Calculated properties

With LC-ωPBE, we obtain for monoclinic indium oxide (C2/m, No. 12) (remark: without LO-TO splitting) a highest zone-center phonon frequency of 680 cm-1. As measured, In2O3 (cubic bixbyite, Ia-3) has a highest zone-centre phonon of 636.2 cm⁻¹ (single crystal, 10 K, Raman spectroscopy).

Calculations on hexagonal SrLiAs (P6̄m2, No. 187) with PET-OMat-S (machine-learned potential) yield a volume of 24.5 Å³/atom. Experimentally, SrLiAs (Pnma) has a volume of 23.13 Å³/atom (295 K, diffraction).

With SevenNet-0 (machine-learned potential), we obtain for rhombohedral Al₂In₃AsSb₄ (R3m, No. 160) (+2% equibiaxial strain in (101̄0), other strain components zero) (remark: without LO-TO splitting) a highest zone-center phonon frequency of 286 cm-1.

Calculations on trigonal CMo₂ (P3̄m1, No. 164) with vdW-DF-cx yield a density of states within about 0.4 eV of the Fermi level of 0.530 states/eV per atom.

Calculations on Y4Lu2WO12 (P-1) with DFT (PBEsol) yield a volume of 13.1 Å³/atom.

Calculations on orthorhombic Ag₂InSb (Pmmm, No. 47) with OFR2 (remark: doubtful: it relaxed to a cell whose proportions differ from the given one's by over 8%) yield a volume of 22.6 Å³/atom.

Calculations on rhombohedral manganese disulfide (R3̄m, No. 166) with HSE06 hybrid DFT yield a largest spin moment on one atom of 3.441 μB. Experiment gives MnS2 (pyrite, Pa-3) an ordered moment of 5 μB (for Mn).

With r2SCAN meta-GGA, we obtain for triclinic GaIn₂As₂Sb (P1, No. 1) a lattice constant a of 4.305 Å, a lattice constant b of 6.124 Å, a lattice constant c of 7.485 Å, a density of 5.536 g/cm³, a mean distance to the nearest neighbour of 2.566 Å and a mean distance from As to its 4 nearest neighbours of 2.597 Å.

Calculations on stannite ZnAg₂SiSe₄ with r2SCAN meta-GGA (remark: doubtful) yield a mean electronic relative permittivity of 7.200 and a long-wavelength refractive index (mean over directions) of 2.683.

Calculations on tetragonal Cd₂SeTe (I4̄2d, No. 122) (at p = 1.5 GPa) with HSE06 hybrid DFT yield a lowest optical phonon at the zone centre (negative if imaginary) of 38.17 cm⁻¹.

Calculations on HfS2 (Fd-3m) with rVV10 yield a lowest optical phonon at the zone centre (negative if imaginary) of 45.56 cm⁻¹, a mean lattice thermal conductivity at 300 K of 3.979 W/(m K) and a mean lattice thermal conductivity at 300 K with a single isotope of each element of 3.991 W/(m K).

With PET-MAD-S 1.6 (machine-learned potential), we obtain for cubic Y₃MgN (Pm3̄m, No. 221) a longitudinal speed of sound in a polycrystal of 5.724 km/s, a transverse speed of sound in a polycrystal of 3.457 km/s and an elastic Debye temperature of 399.7 K.

With WC, we obtain for Ti2Mo2N3 (C2/m) (remark: doubtful: it includes the strain energy of another functional's geometry) a formation energy of -1.17 eV/atom.

With r2SCAN+D3(BJ)-ATM, we obtain for YInO3 (Cm) a calculated band gap of 2.85 eV. When YInO3 (P63cm) is measured, the band gap is 3.8 eV (powder, diffuse reflectance edge).

Calculations on tetragonal InAlZr₂ (I4/mmm, No. 139) with MACE-MPA-0 (machine-learned potential) yield an elastic constant C44 of 78.12 GPa, a Poisson's ratio (Hill average) of 0.298, a longitudinal speed of sound in a polycrystal of 4.948 km/s, a transverse speed of sound in a polycrystal of 2.653 km/s and an elastic Debye temperature of 321.1 K.

Calculations on hexagonal calcium oxide (P6₃/mmc, No. 194) (+0.75% equibiaxial strain in (0001)) with r2SCAN+D4 (remark: without LO-TO splitting) yield a highest zone-center phonon frequency of 533 cm-1. Measurements on unstrained CaO (Fm-3m) find a highest zone-centre phonon of 311 cm⁻¹.

Calculations on RbKPdBr2Cl2 (P2/m) with DFT (PBEsol) yield a shear modulus (Hill average) of 7.24 GPa, a Young's modulus (Hill average) of 18.19 GPa, a highest zone-centre vibration of the computed cell of 330.9 cm⁻¹, an energy of mixing from RbKPdBr4 and RbKPdCl4 in the Pmmm structure of 0.561 meV/atom, a Poisson's ratio (Hill average) of 0.256 and a longitudinal speed of sound in a polycrystal of 2.542 km/s.

With PBEsol+SOC, we obtain for half-Heusler CoVSb (at p = 2.5 GPa) a density of states within about 0.2 eV of the Fermi level of 1.258 states/eV per atom, a largest spin moment on one atom of 1.079 μB and a largest orbital moment on one atom, in size of 0.015 μB.

Calculations on cubic Zr₄GeSn₃ (P4̄3m, No. 215) with HSE06 hybrid DFT yield a volume of 33.6 Å³/atom.

With r2SCAN meta-GGA, we obtain for Pd2AgZn (Fm-3m) a density of states within about 0.2 eV of the Fermi level of 0.193 states/eV per atom, a mean Fermi velocity of 9.509 10⁵ m/s, a Drude plasma energy (mean over directions) of 5.902 eV and a resistivity times mean free path, ρλ (mean over directions) of 16.61 10⁻¹⁶ Ω m².

Calculations on triclinic AsPO₂F₆ (P1̄, No. 2) (at p = 8 GPa) with rVV10 yield a lowest optical phonon at the zone centre (negative if imaginary) of 64.51 cm⁻¹.

With PET-OMat-S (machine-learned potential), we obtain for CaMg3P2N6 (P1) a shear modulus (Hill average) of 78.75 GPa, a Young's modulus (Hill average) of 198.8 GPa, a Poisson's ratio (Hill average) of 0.262, a longitudinal speed of sound in a polycrystal of 8.953 km/s, a transverse speed of sound in a polycrystal of 5.084 km/s and an elastic Debye temperature of 740.0 K.

Calculations on RbAgPbF6 (P312) with DFT (PBEsol) yield a shear modulus (Hill average) of 6.66 GPa, a Young's modulus (Hill average) of 18.06 GPa, an elastic constant C11 of 38.57 GPa, an elastic constant C12 of 27.97 GPa and an elastic constant C13 of 14.73 GPa.

With MACE-MPA-0 (machine-learned potential), we obtain for trigonal GaInScN₃ (P3m1, No. 156) a volume of 11.3 Å³/atom.